First-principles data

Crystal	Symmetry	System	experimental value	Functional	Calculated band gap E$_g$ [eV]
Na$_4$KCl$_5$	Immm	-	-	HSE06	6.3
Ga$_4$Ni$_2$HfLu	Amm2	-	-	AM05	0.0
NbTa$_4$CrB$_6$	P2/m	in the unit cell of CrTa$_4$NbC$_6$	-	HSE06	0.0
diiron trisulfide	P-31c	-	-	HSE06	0.0
C$_6$H$_8$N$_2$O$_2$	P2$_1$/c	-	-	sX-LDA	2.9
zircon scandium orthovanadate	-	-	optical gap 3.49 eV (77 K, lowest band of the luminescence excitation spectrum)	r²SCANh	3.9
hexaiodobenzene (periodobenzene)	-	biaxially strained by -0.75% in the (001) plane	-	rVV10	0.9
Al$_2$Na$_2$As$_3$	P2$_1$/c	+2.4% biaxial strain in (010), no Poisson relaxation	-	LDA	1.1
ZnHgCd$_2$Te$_4$	Cm	-	-	PBEsol	0.3
half-Heusler NiDySb	-	-	band gap 0.13 eV (quoted experiment)	r²SCAN	0.0
Ge3Si	P21/m	+2% biaxial strain in the (001) plane, other dimensions held	-	HSE06	0.4
IrFe$_2$B$_3$	R32	-	-	HISS	0.0
YAlCO	R-3m	-1.6% uniaxial strain along [11-20]	-	MS0	0.8
TaSrNO$_2$	Pmc2$_1$	ε_[010] = -2%, uniaxial	unstrained TaSrNO2 (I4/mcm): optical gap 2.1 eV (powder, diffuse reflectance onset)	WC	1.2
cadmium monoxide	Fm-3m	biaxially strained by -0.8% in the (001) plane	CdO (Fm-3m): optical gap 2.29 eV (polycrystal, direct, Burstein-shifted, electron concentration 0.9 to 1.6e20 cm-3, photocurrent quantum yield spectra)	r²SCAN+D4	0.0
Ba2NiAg3Si2	P3m1	-	-	PBEsol	0.0